Simulation summary

compound; symmetry; system; functional; result; experimental value
tetragonal zircon BiVO4; I41/amd; -0.8% biaxial strain in the (001) plane; HISS; calculated band gap 4.14 eV; -
Sr3Zn3Bi2AsH3; R3; -; DFT-LDA; electron effective mass m* 0.08 m_e; -
LuGaO3; R-3c; -; WC; average volume per atom 10.9 A^3/atom; -
Ag2Ni3As; R-3m; -; DFT (PBEsol); average volume per atom 13.2 A^3/atom; -
Mg2ZnO3; P-6m2; +1% biaxial strain parallel to (0001); r2SCAN meta-GGA; strain perpendicular to the (0001) plane -0.769 %; -
K2TlVSe4; I-42m; uniaxial [001] strain of +1%; PBEsol+DMFT; "largest lasting magnetic moment of any d shell in the paramagnetic regime 0.000 μB; largest unscreened (instantaneous) d-shell local moment 1.737 μB"; -
In4LiI5; R-3m; -; HISS+SOC; "calculated lowest direct bandgap 1.949 eV; hole conductivity effective mass (directional harmonic mean) 0.282 m_e"; -
Li2AgBiS4; I-42m; -; MACE-MPA-0 (machine-learned potential); incompressibility 33 GPa; -
damiaoite (PtIn2); -; -; DFT-LDA; average volume per atom 21.1 A^3/atom; volume 21.48 Å³/atom (diffraction)
GeBi2S2Te2; R3m; -; optB88-vdW; incompressibility 34 GPa; -
LaYGaSi; F-43m; -; PET-OMAD-S (machine-learned potential); lowest Γ-point phonon frequency excluding acoustic modes (imaginary reported as negative) 131.7 cm^-1; -
HfSi2GeO8; Cmmm; -; DFT (PBEsol); "aggregate shear-wave velocity V_S 4.759 km/s; Θ_D (elastic) 746.9 K"; -
SrAgO2; P4/mmm; uniaxial [001] strain of -0.8%; HSE06 hybrid DFT; calculated band gap 0.00 eV; -
InAl2PAs2; I-4m2; on the lattice of GaAl2PAs2; DFT-LDA; calculated band gap 1.13 eV; -
Ba2ErBiO6; Fm-3m; -; r2SCAN meta-GGA; total magnetic moment per atom 0.30 Bohr magnetons per atom; -
Mg2CdSc6Zn3; Cmmm; -; r2SCAN meta-GGA; average volume per atom 20.6 A^3/atom; -
VMn2; I4/mmm; -; DFT (PBEsol); Θ_D (elastic) 582.1 K; -
MgAg2SiS4; I-42m; -; DFT (PBEsol); "lowest Γ-point phonon frequency excluding acoustic modes (imaginary reported as negative) 50.16 cm^-1; average high-frequency dielectric constant 6.101; static refractive index n(0) averaged over directions 2.470; refractive index difference n_e − n_o 0.139"; -
Na2InGaS4; I-4; -; PET-OMAD-S (machine-learned potential); average volume per atom 24.4 A^3/atom; -
ordered Mg0.4Zn0.6Te; I-4m2; uniaxial [110] strain of -0.75%; r2SCAN meta-GGA; "unit-cell parameter a 4.399 Å; unit-cell parameter c 31.58 Å; mass density 4.798 g cm⁻³; mean nearest-neighbour distance 2.686 Å; shortest Zn–X distance (X in the first shell) 2.661 Å; maximum distance from Zn to its first-shell neighbors 2.664 Å"; -
Au4AgIn; C2/m; uniaxial [001] strain of -0.8%; SCAN; electronic density of states near the Fermi level (within about 0.2 eV) 0.292 states/eV per atom; -
ordered Mg0.2Hg0.8Te; I-4m2; -; PET-MAD-S 1.6 (machine-learned potential); enthalpy of formation -0.39 eV per atom; -
SrZnGa; Imm2; -; DFT (PBEsol); "electronic density of states near the Fermi level (within about 0.2 eV) 0.473 states/eV per atom; G_H 30.57 GPa; Hill-averaged Young's modulus 74.97 GPa; intraband plasma frequency ω_p (isotropic average) 3.488 eV; direction-averaged ρλ 21.17 10⁻¹⁶ Ω m²; VRH Poisson's ratio 0.226"; -
NbNiAl2; Pmmn; -; DFT (PBEsol); "electronic density of states near the Fermi level (within about 0.2 eV) 0.576 states/eV per atom; G_H 75.56 GPa; Hill-averaged Young's modulus 195.0 GPa; VRH Poisson's ratio 0.290; polycrystalline longitudinal elastic wave velocity v_l 6.570 km/s; aggregate shear-wave velocity V_S 3.572 km/s"; -